In the lab, unstrained ZrSiO4 (amorphous) shows a band gap of 6.0 eV. At the r2SCANh level, zirconium orthosilicate (ZrSiO4) in F-43m, cubic (on the lattice of TiSiO4) shows a theoretical band gap of 6.30 eV.
At the HSE06 level, HfZrMo2Si2 in Cm shows a theoretical band gap of 0.00 eV.
As measured, Cu3SbS4 (famatinite, I-42m) has a band gap of 0.74 eV (298 K). At the HSE06 level, Cu3SbS4 in P-43m, cubic (remark: doubtful) shows a theoretical band gap of 0.37 eV.
At the HSE06 level, Ba2Cu2HfS5 in C2/m, monoclinic shows a theoretical band gap of 1.08 eV.
At the revM06 level, CaZrHf2O7 in C2, monoclinic shows a theoretical band gap of 7.73 eV.
According to AM05, Ti4Mo3Ir in Pmmm, orthorhombic has a theoretical band gap of 0.00 eV.
At the HSE06 level, In3GaSeS3 in Pm (-1% biaxial strain in the (001) plane) shows a theoretical band gap of 2.54 eV.
In experiments on SrCuO2 (Cmcm), the optical gap is 1.42 eV (roughly, for light polarised along the Cu–O chains, at 300 K, by optical absorption and photoreflectance, on a single crystal). At the HSEsol level, infinite-layer SrCuO2 (+2.25% uniaxial strain along [100], other dimensions held) shows a theoretical band gap of 0.00 eV.
At the revPBE0 level, scandium(III) telluride (Sc2Te3) in Immm, orthorhombic shows a theoretical band gap of 1.38 eV.
At the PBEsol level, Al3PAs2 in I-4m2, tetragonal (+1.6% biaxial strain in the (110) plane, other dimensions held) shows a theoretical band gap of 1.29 eV.
Experimentally, unstrained ZnGeN2 (Pna21) has a band gap of 3.4 eV (photoluminescence). According to PBE0, zinc germanium nitride (ZnGeN2) in I-42d, tetragonal (-0.5% biaxial strain in the (001) plane) has a theoretical band gap of 3.72 eV.
According to evGW0@r2SCAN, Cu2InGaSe4 in I-4, tetragonal has a theoretical band gap of 1.97 eV.
Experimentally, unstrained PdSe2 (layered pentagonal, Pbca) has a band gap of 0.5 eV (optical transmission and reflection). According to r2SCAN+rVV10, palladium diselenide (PdSe2) in P-3m1, trigonal (on the lattice of PdTe2) has a theoretical band gap of 0.00 eV.
Measurements on BaGe2 (orthorhombic, Pnma) find a band gap of 1.0 eV. According to HSE06, ThSi2-type barium digermanide in I41/amd, tetragonal has a theoretical band gap of 0.00 eV.
At the PBEsol level, GaAl3N3P in Cm, monoclinic shows a theoretical band gap of 0.00 eV.
According to HSE06, Y2In2S in R-3m, rhombohedral has a theoretical band gap of 0.00 eV.
At the GW (G0W0@PBE) level, MgCdZnS3 in P1, triclinic (on the lattice of MgCdZnSe3) shows a theoretical band gap of 2.68 eV.
According to optB86b-vdW, TiSO in P21212, orthorhombic has a theoretical band gap of 0.36 eV.
According to HSE06, double perovskite strontium aluminum niobate (+1% biaxial strain in the (001) plane) has a theoretical band gap of 4.54 eV.
According to LAK, YSc2Ga2N5 in I4/mmm, tetragonal has a theoretical band gap of 0.75 eV.
At the r2SCAN level, Cu2CdSnSe2Te2 in Fmm2, orthorhombic shows a theoretical band gap of 0.00 eV.
According to HSE06, CaLa2AgAl3Ge2 in Amm2, orthorhombic has a theoretical band gap of 0.00 eV.
According to HSE06+D3(BJ), HgP2 in P63/mmc, hexagonal (at 8 GPa) (remark: doubtful: it relaxed to a cell whose proportions differ from the given one's by over 8%) has a theoretical band gap of 0.00 eV.
At the revPBE0 level, InAl2GaAsSb3 in Pm shows a theoretical band gap of 1.52 eV.